Benchmark for Cs3SbO3 (P213)

Volume. Calculations give 26.72 Å³/atom with r²SCAN+rVV10, 26.79 Å³/atom with HSEsol and 27.87 Å³/atom with r2SCAN. Measurements give 27.24 Å³/atom (293 K, diffraction).